DFT results

With r2SCAN, we obtain for V$_{2}$CrRh$_{5}$ (space group Amm2) (remark: not the ground state) a volume of 13.4 Å³/atom. With MACE-MPA-0 (machine-learned potential), we obtain for Zr6VGa2 (space group P-62m) a volume of 20.3 Å³/atom. With MACE-MPA-0 (machine-learned potential), we obtain for Ba$_{7}$SrS$_{8}$ (space group P$\bar{6}$m2) a volume of 32.9 Å³/atom. With PBEsol, we obtain for NbRhNi$_{2}$ (space group Pmmn) a volume of 12.7 Å³/atom. Calculations on V$_{2}$Fe (space group P$\bar{3}$m1) with PET-OMat-S (machine-learned potential) yield a volume of 12.2 Å³/atom. With HSE06, we obtain for MgCuP (space group P4/nmm) a volume of 15.1 Å³/atom. Calculations on AlB2-type ScZn$_{2}$ with PBEsol yield a volume of 16.7 Å³/atom. Calculations on Cd2Zn4STeSe4 (space group #8) with HSE06 yield a volume of 25.4 Å³/atom. Calculations on Hf$_{5}$Mn$_{4}$Ru (space group P4/mmm) with r2SCAN yield a volume of 17.7 Å³/atom. With HSE06, we obtain for Ba$_{2}$SrCaTe$_{4}$ (space group P2/m) a volume of 39.2 Å³/atom. Experimentally, UOSe (P4/nmm) has a volume of 17.61 Å³/atom (100 K, diffraction). Calculations on UOSe (space group P4/nmm) with PET-OMat-S (machine-learned potential) yield a volume of 17.7 Å³/atom. Calculations on Ag$_{2}$HgGeS$_{2}$Te$_{2}$ (space group C2) with HSE06 yield a volume of 27.3 Å³/atom. Calculations on Pt$_{3}$PdNi$_{4}$ (space group P4mm) with PBEsol yield a volume of 12.8 Å³/atom. With PBEsol, we obtain for Rb$_{2}$MgSnTe$_{4}$ (space group I$\bar{4}$2m) a volume of 34.9 Å³/atom. Calculations on InGa$_{3}$Al$_{8}$As$_{12}$ (space group Cm) with PET-OMAD-S (machine-learned potential) yield a volume of 23.3 Å³/atom. With PBEsol, we obtain for Nb$_{4}$RuIrCo$_{6}$ (space group P2/m) a volume of 13.0 Å³/atom.